Calculated properties

Crystal; Space group; Case; measured; Functional; Remark; Result
Ge3Si3N8; #5; (010) in-plane biaxial strain of +2.4%, no out-of-plane cell relaxation; -; SevenNet-l3i5 (machine-learned potential); -; "strain energy 17.34 meV/atom; avg. in-plane stress (+ = tension) 10.47 GPa"
BaSrRuTiO6; I-4m2; -; -; DFT (LDA); -; net magnetization 0.17 Bohr magnetons per atom
NiAuSn8; #21; uniaxial ε_[001] = +4.5%, ε⊥ = 0; -; DFT-PBE; -; "average distance from each atom to its closest neighbor 2.788 Å; shortest bond length from Au to its first coordination sphere 2.974 Å; maximum first-shell Au–neighbour separation r_max 2.980 Å"
NiCuIn; P3m1; -; -; DFT-PBE; -; atomic volume 14.8 Å³/atom
Mn3Co2Pt5; #10; shear strain of +2.25% between the [001] and [010] directions; -; DFT-PBE; -; net magnetization 1.65 Bohr magnetons per atom
ZnSnAl4O8; #12; -; -; HSE06@PBE; -; calculated band gap 1.34 eV
SnWO5; #51; ε_biax = -1.6% in the (001) plane; -; rev-vdW-DF2; -; calculated band gap 0.00 eV
In3As2Sb; #1; -; -; PET-OMat-S+D3(BJ) (machine-learned potential); -; "GH 21.97 GPa; Hill Young's modulus EH 57.39 GPa; Poisson's ratio (Hill) 0.306; empirically predicted hardness HV 3.318 GPa; aggregate compressional wave velocity VP 3.760 km s⁻¹; transverse elastic wave velocity in the polycrystal 1.988 km s⁻¹"
BaCaTi2O6; P4mm; -1.5% biaxial strain in the (001) plane; -; DFT-PBE; -; (001) out-of-plane strain 4.911 %
TiSiO4; #47; under an applied pressure of 5 GPa; -; DFT (r2SCAN); -; atomic volume 9.0 Å³/atom
γ-P3N5; -; under an applied pressure of 6 GPa; -; WC; -; calculated Eg (direct) 3.033 eV
Sn9Pb3O16; #21; -; -; DFT (r2SCAN); -; harmonic mean of the directional hole effective masses 0.942 m_e
HfTiO4; #8; +2% [010] uniaxial strain; -; DFT-PBE; doubtful; harmonic mean of the directional hole effective masses 6.463 m_e
TiAg; P4/nmm; -; -; DFT-PBEsol; -; "electronic DOS g(EF) 0.586 states/eV per atom; avg. Fermi velocity vF 3.854 10⁵ m/s"
NbVN2; #187; -; -; HSEsol; -; calculated band gap 0.00 eV
PtNiSi2; #31; -; -; SCAN; -; density of states within about 0.2 eV of the Fermi energy 0.256 states/eV per atom
Ba3Au2; #148; -; -; r²SCAN+SOC; -; density of states within about 0.4 eV of the Fermi energy 0.825 states/eV per atom
rock-salt ScN; -; fixed HfN cell; -; DFT-PBEsol; -; "average distance from each atom to its closest neighbor 2.245 Å; average Sc-site bond length (6 nearest neighbors) 2.245 Å"
AgAuBr2; #156; -; -; r²SCAN+D4; doubtful: it includes the strain energy of another functional's geometry; E_form -0.26 eV atom⁻¹
SrC2N2S2; #15; -; -; HSE06@PBE; -; calculated band gap 5.01 eV
beta-Cu2P2O7; #12; fixed Mn2P2O7 cell; -; hybrid DFT (HSE06); -; net magnetization 0.18 Bohr magnetons per atom
InGa5N6; P3m1; +3% biaxial strain in the (0001) plane, other dimensions held; -; PET-OMat-S (machine-learned potential); -; "strain energy 24.39 meV/atom; avg. in-plane stress (+ = tension) 9.877 GPa"
Mg23Eu6Si; #225; -; -; PBE+U; -; net magnetization 0.00 Bohr magnetons per atom
Sn2Se3S; #166; -; -; DFT (r2SCAN); -; E_form -0.43 eV atom⁻¹
rutile SnO2; #136; -; volume 11.97 Å³/atom (diffraction); DFT-PBEsol; -; atomic volume 12.6 Å³/atom
Bi2SiO5; Cmc21; -; -; mBJ; -; calculated Eg (direct) 3.819 eV
Pb3P2As4I4; #156; -; -; PET-OMAD-S (machine-learned potential); doubtful: it includes the strain energy of another functional's geometry; E_form 0.18 eV atom⁻¹
WTe2; -; sheet; -; revPBE; -; calculated band gap 1.02 eV
ScYN2; P4/mmm; -; -; DFT-PBE; without LO-TO splitting; highest-frequency Γ mode without LO–TO splitting 515 1/cm
magnesite (MgCO3); #167; ε_biax = +2% in the (0001) plane; "unstrained MgCO3 (calcite type, R-3c): refractive index 1.634 (geometric mean of ordinary (twice) and extraordinary indices); unstrained MgCO3 (magnesite, R-3c): size of the birefringence 0.191 (at 589 nm)"; DFT-PBE; -; "softest optical mode frequency at q = 0 (negative if unstable) 196.7 1/cm; one-third of the trace of the high-frequency dielectric tensor 2.742; mean long-wavelength refractive index 1.656; optical birefringence (extraordinary minus ordinary) -0.203"
InCu7O4; P2/m; -1% uniaxial strain along [001]; -; MACE-MPA-0 (machine-learned potential); -; "strain energy 0.133 meV/atom; σ_uniaxial (tensile > 0) -0.298 GPa"
YSc2InN4; #139; -1.5% [110] uniaxial strain; -; PET-MAD-S 1.6 (machine-learned potential); -; "strain energy 2.687 meV/atom; σ_uniaxial (tensile > 0) -4.657 GPa"